Calculated properties

formula	space group	system	theory	remark	result	experiment
Pt<sub>2</sub>PdTa<sub>3</sub>	P4/mmm	-	r²SCAN	-	density of states within about 0.4 eV of the Fermi level 0.580 states/eV per atom; shear modulus (Hill average) 112.1 GPa; Young's modulus (Hill average) 292.7 GPa; elastic constant C11 470.8 GPa; elastic constant C12 101.7 GPa; elastic constant C13 172.6 GPa	-
PtY<sub>2</sub>Te(11-20) slab	R-3m	slab thickness = 4.1 Å	r²SCAN	-	surface energy 0.92 J/m2	-
theta-Al<sub>2</sub>O<sub>3</sub>	-	substitutional chromium impurity at the aluminum site (6-fold site), 1/12 substitution	r²SCAN	-	net spin moment of the cell 3 μB	-
PdPt<sub>2</sub>Ge	Fmmm	neutral palladium-site vacancy, periodic cell with 32 atoms	v2-sregTM	-	density of states within about 0.4 eV of the Fermi level 0.392 states/eV per atom	-
InLa<sub>2</sub>(0 0 1) slab	Pnma	slab thickness = 19.5 Å	GGA-PBEsol	-	work function 3.25 eV	-
PbCsI<sub>3</sub>(1 1 0) slab	Cmcm	slab thickness = 9.0 Å	r²SCAN	-	ionization energy 5.86 eV	PbCsI3 (orthorhombic perovskite, Pnma): ionisation energy = 6.25 eV (film, UPS with fitted band onset)
Zr2PdSe6	C2/m	-	GGA-PBEsol	-	formation energy -0.93 eV/atom	-
β-MoGe<sub>2</sub>	I4/mmm	-	r²SCAN	-	lattice constant a 3.319 Å; lattice constant c 8.194 Å	a = 3.313, c = 8.195 Å (β, X-ray diffraction)
B2 TiRu	Pm-3m	Er substituting for Ti, 1 in 16	GGA-PBEsol	-	substitution energy 1.65 eV	-
InPt<sub>4</sub>P	P4/mmm	neutral phosphorus-on-indium antisite, pure-element reservoirs, 24-atom supercell	TM	doubtful: it includes the strain energy of another functional's geometry	formation energy 1.42 eV	-
KNaMnH6	F-43m	-	SevenNet-0 (machine-learned potential)	-	volume 12.6 Å³/atom	-
Ni<sub>9</sub>Fe<sub>2</sub>Cr	P4/mmm	neutral nickel-site vacancy (site 3 of 4), pure-element reservoirs, 48-atom supercell	GGA-PBEsol	-	formation energy 1.91 eV	-
Ga<sub>4</sub>CuNi	Fmmm	substitutional gold impurity at the nickel site, 1/4 substitution	MACE-MPA-0 (machine-learned potential)	-	substitution energy 0.85 eV	-
Zn<sub>4</sub>Cd<sub>2</sub>S<sub>2</sub>TeSe<sub>3</sub>	Cm	-	r²SCANh	doubtful: it includes the strain energy of another functional's geometry	energy of mixing from CdZn2STe2 and CdZn2SSe2 in the P3m1 structure 5.764 meV/atom	-
GaKSe<sub>2</sub>	C2/c	-	GGA-PBEsol	-	formation energy -0.91 eV/atom	-
Cu<sub>4</sub>Ti<sub>3</sub>Si<sub>2</sub>	P-62m	neutral titanium-on-copper antisite (12-fold site), pure-element reservoirs, 27-atom supercell	GGA-PBEsol	-	formation energy 0.65 eV	-
Cu<sub>3</sub>AgSr<sub>2</sub>Sb<sub>4</sub>	P-4m2	neutral copper-on-antimony antisite (site 3 of 3), pure-element reservoirs, 40-atom supercell	r²SCAN	-	formation energy 2.01 eV	-
KHS	Cmcm	substitutional arsenic impurity at the sulfur site, 1/8 substitution	BEEF-vdW	-	theoretical widest gap near the Fermi level 1.860 eV; theoretical gap between filled and empty levels 0.328 eV	-
MoNbCr<sub>2</sub>N<sub>4</sub>	P3m1	-	r²SCAN+rVV10	doubtful: a missing or small moment may come from starting with too little spin, or none	density of states within about 0.4 eV of the Fermi level 0.504 states/eV per atom	-
Hf<sub>5</sub>YN<sub>6</sub>	C2/m	neutral hafnium-site vacancy (site 1 of 3), pure-element reservoirs, 36-atom supercell	HSE	doubtful: it includes the strain energy of another functional's geometry	formation energy 1.78 eV	-
Mo<sub>2</sub>Zr<sub>3</sub>	I4/mmm	-	r²SCAN	-	theoretical band gap 0.00 eV	-
Zn<sub>5</sub>MnZr<sub>6</sub>	Immm	-	HSE12	-	theoretical band gap 0.00 eV	-
Ni<sub>5</sub>Pt<sub>3</sub>(1 1 0) slab	P4/mmm	slab thickness = 3.8 Å	MEAM (force field)	-	surface energy 1.98 J/m2	-
In<sub>3</sub>Pt<sub>2</sub>La<sub>3</sub>	P-62m	neutral platinum-on-lanthanum antisite, pure-element reservoirs, 24-atom supercell	rMS-RPBEl	doubtful: it includes the strain energy of another functional's geometry	formation energy 2.35 eV	-
CaK<sub>3</sub>HP<sub>2</sub>O<sub>8</sub>	C2/m	neutral oxygen-site vacancy (3-fold site), periodic cell with 30 atoms	r²SCAN-L	-	theoretical widest gap near the Fermi level 3.877 eV; theoretical gap between filled and empty levels 3.877 eV	-
PtNi2B	Cmcm	-	mBEEF	-	density of states within about 0.4 eV of the Fermi level 0.651 states/eV per atom	-
NaBrF<sub>2</sub>	P6<sub>3</sub>/mmc	substitutional iodine impurity at the bromine site, 1/8 substitution	r²SCAN	-	lattice constant a 3.769 Å; lattice constant c 11.83 Å; mean distance from the doped site to its 2 nearest neighbours 2.125 Å; change in volume per atom 1.901 %	-
PtAu2	P-3m1	-	DFT-LDA	-	density of states within about 0.2 eV of the Fermi level 0.424 states/eV per atom; mean Fermi velocity 8.048 10⁵ m/s	-
ordered In<sub>0.5</sub>Ga<sub>0.5</sub>Sb	Pmc2<sub>1</sub>	substitutional lead impurity at the indium site, 1/8 substitution	DFT-LDA	-	theoretical gap between filled and empty levels 0.000 eV	-
Co3CuAl2	P4mm	(110) surface, 3.9 Å film	r²SCAN	-	net magnetic moment 0.81 μB/atom	-
Cu8Te3SeS4	P1	-	r²SCAN	-	density of states within about 0.4 eV of the Fermi level 0.251 states/eV per atom	-
ordered Ta<sub>0.5</sub>Nb<sub>0.5</sub>W(1 1 0) slab	Fm-3m	slab thickness = 6.8 Å	MS1	-	density of states within about 0.2 eV of the Fermi level 0.976 states/eV per atom	-